Calculations on FeNi5P (P4/mmm) with HSE06 yield a calculated band gap of 0.00 eV.
With evGW0@r²SCAN, we obtain for CaAg2GeS4 (I222) a calculated band gap of 1.40 eV.
With HSE06, we obtain for a (001) slab of CoNiSi (Pnma) (14.0 Å thick film) a calculated band gap of 0.00 eV.
With LAK, we obtain for La3Mo2WN6 (C2/m) a calculated band gap of 0.00 eV.
Calculations on a (010) slab of KCNS (Pbcm) (13.1 Å thick film) with HSE06@PBE yield a calculated band gap of 5.34 eV.
Calculations on HfZrTiS4Se2 (Cm) with HSE06+D3 yield a calculated band gap of 0.98 eV.
With HSE06, we obtain for a (11-20) slab of Zr2Mo2C3 (R3m) (6.3 Å thick film) a calculated band gap of 0.00 eV.
Calculations on Co7CuAg2 (Amm2) with optPBE-vdW yield a calculated band gap of 0.00 eV.
Calculations on the (101) surface of Ta4VGe3 (I4/mcm) (11.1 Å film) with r2SCAN yield a calculated band gap of 0.00 eV.
Calculations on a (101) slab of Ti5CrRh4 (P4/mmm) (11.7 Å thick film) with PBEsol yield a calculated band gap of 0.00 eV.
Calculations on a (100) slab of IrIn3 (Pnma) (3.7 Å thick film) with HSE06 yield a calculated band gap of 0.00 eV. Measurements on bulk IrIn3 (P42/mnm) find a band gap of 0 eV (metallic, no gap).
With PBEsol, we obtain for Zr5C4N (Immm) a calculated band gap of 0.00 eV.
With LDA, we obtain for the (001) surface of ZrTaSi (I4/mmm) (21.9 Å film) a calculated band gap of 0.00 eV.
With HSE06, we obtain for the (010) surface of PtAuAg2 (C2/m) (4.2 Å film) a calculated band gap of 0.00 eV.
Calculations on Na5AuBr2Cl2 (C2/m) with HSE06 yield a calculated band gap of 3.32 eV.
Calculations on a (100)-oriented film of ScRhPtIn (roughly 11 Å in thickness, outermost In sites occupied by Sn) with HSE06 yield a calculated band gap of 0.00 eV.